compound & symmetry & case & observed & method & remark & result \\
\hline
Ruddlesden-Popper barium orthostannate & I4/mmm, No. 139 & - & - & GLLB-SC & - & calculated VBM–CBM gap 5.33 eV \\
NaLiS & P4$_{2}$/mmc, No. 131 & - & - & LDA & doubtful & harmonic average of the effective mass of holes over crystal directions 0.849 m_0 \\
ordered Cs$_{1.5}$K$_{0.5}$AuAs$_{0.5}$P$_{0.5}$ & Pm, No. 6 & - & - & PBEsol+D3(BJ) & - & average volume per atom 30.5 A^3/atom \\
CuAlO2 & C2/m & - & CuAlO2 (R-3m): bulk modulus 200 GPa (high-pressure X-ray diffraction) & GGA-PBEsol & - & bulk modulus 182 GPa \\
Co3HoB2 & P6/mmm & +3% strain along the [11-20] axis, no transverse cell relaxation & unstrained Co3HoB2 (P6/mmm): saturation moment per atom 1.627 μB (magnetization at 4.2 K up to 7 T) & HSE06 & - & net magnetic moment μ 0.86 μB/atom \\
SrPtAs$_{2}$O$_{8}$ & C2/m, No. 12 & - & - & r²SCAN & - & average volume per atom 13.7 A^3/atom \\
AlB2-type scandium diboride & P6/mmm, No. 191 & - & volume 10.08 Å³/atom (diffraction) & r²SCAN & - & average volume per atom 10.1 A^3/atom \\
Hf4CoAg & P4/mmm & - & - & PET-OMat-S (machine-learned potential) & - & average volume per atom 19.2 A^3/atom \\
AuSn$_{2}$In & I4/mmm, No. 139 & at the lattice parameters of AuAg$_{2}$In & - & GGA-PBEsol & - & ρλ product along [001] 5.922 10⁻¹⁶ Ω m² \\
Sr2ScO3H & I4mm & on the lattice of Sr2AlO3H & - & r²SCAN & - & frequency of the lowest Γ-point optical mode (negative values denote imaginary frequencies) 128.4 cm⁻¹; average electronic part of the relative permittivity 3.918; zero-frequency electronic refractive index (directional average) 1.979; linear birefringence (e-ray index minus o-ray index) -0.032 \\
L12-ordered Fe$_{3}$Pt & - & ε$_{biax}$ = -3% in the (111) plane & - & HSE06 & doubtful: the cells may be in different spin or electronic states, so their differences needn't come from the stated change & frequency of the lowest Γ-point optical mode (negative values denote imaginary frequencies) 121.0 cm⁻¹ \\
Pt2Cu2AsPS4 & Cm & at 8 GPa & - & MACE-MPA-0 (machine-learned potential) & - & frequency of the lowest Γ-point optical mode (negative values denote imaginary frequencies) 85.32 cm⁻¹ \\
YRuO$_{3}$ & Pnma, No. 62 & ε$_{biax}$ = +1.6% in the (010) plane & - & MACE-MPA-0 (machine-learned potential) & - & frequency of the lowest Γ-point optical mode (negative values denote imaginary frequencies) 65.44 cm⁻¹ \\
B$_{4}$As$_{3}$P & Cm, No. 8 & - & - & RPA@r2SCAN & - & E$_{mix}$ (ref. BP and BAs, both P63mc) 15.86 meV per atom \\
InGa5Al2Sb8 & R3m & - & - & GGA-PBEsol & - & E$_{f}$ -0.10 eV per atom \\
MnFe$_{2}$Co$_{3}$ & P4/mmm, No. 123 & ε$_{biax}$ = -1.2% in the (110) plane & - & GGA-PBEsol & - & average volume per atom 10.9 A^3/atom \\
K2LiAs & R3m & - & - & HSE06 & - & calculated VBM–CBM gap 0.67 eV \\
YScPt4Al2 & P-6m2 & - & - & PET-OMat-S (machine-learned potential) & - & bulk modulus 134 GPa \\
TiV$_{2}$TaSi$_{4}$ & Pmm2, No. 25 & - & - & LDA & doubtful: it includes the strain energy of another functional's geometry & E$_{f}$ -0.41 eV per atom \\
RbLi2F3 & Immm & - & - & GGA-PBEsol & without LO-TO splitting & highest-frequency Γ mode without LO–TO splitting 461 cm⁻¹ \\
AgInSe$_{2}$ (silver indium selenide) & P3m1, No. 156 & - & AgInSe2 (chalcopyrite, I-42d): band gap 1.24 eV (300 K) & LDA & - & calculated VBM–CBM gap 0.00 eV \\
ordered SnS$_{1.5}$Se$_{0.5}$ & Pm, No. 6 & - & - & vdW-DF-cx & - & E$_{f}$ -0.51 eV per atom \\
LiBa$_{4}$AuC$_{2}$O$_{10}$ & I-42m, No. 121 & - & - & MACE-MPA-0 (machine-learned potential) & without LO-TO splitting & highest-frequency Γ mode without LO–TO splitting 1377 cm⁻¹ \\
MnAl & Pm-3m & - & MnAl (τ, P4/mmm): ordered moment 1.94 μB (for Mn) & TPSS & - & average DOS within approximately ±0.2 eV of the Fermi level 0.672 states/eV per atom; ⟨v$_{F}$⟩ 4.429 10⁵ m/s; degree of spin polarisation around E$_{F}$ -38.08 %; largest on-site spin moment 3.037 μB \\
ordered Hf$_{0.5}$Zr$_{0.25}$Ti$_{0.25}$N & Pmmm, No. 47 & - & - & r2SCAN+D3(BJ) & - & average volume per atom 11.1 A^3/atom \\
ordered Ba$_{0.75}$Ca$_{0.25}$Si$_{2}$ & R32, No. 155 & - & - & GGA-PBEsol & - & bulk modulus 60 GPa \\
Ag$_{2}$CdSiSe$_{2}$Te$_{2}$ & C2, No. 5 & - & - & r²SCAN & doubtful & harmonic average of the effective mass of holes over crystal directions 0.897 m_0 \\
B$_{3}$Al$_{2}$P$_{2}$Sb$_{3}$ & R3m, No. 160 & - & - & HSE06 & - & calculated VBM–CBM gap 1.13 eV \\
CuSe (copper(II) selenide) & Pmmn, No. 59 & at the lattice parameters of CuTe & - & HSE12s & - & calculated VBM–CBM gap 0.00 eV \\
TaMoRu3Ir3 & P-6m2 & - & - & GGA-PBEsol & without LO-TO splitting & highest-frequency Γ mode without LO–TO splitting 240 cm⁻¹ \\
V$_{6}$GeAs & Pm-3, No. 200 & - & - & GGA-PBEsol & - & average volume per atom 12.9 A^3/atom \\
HgBe3S2Te2 & R3m & - & - & r2SCAN+rVV10 & - & E$_{f}$ -0.62 eV per atom \\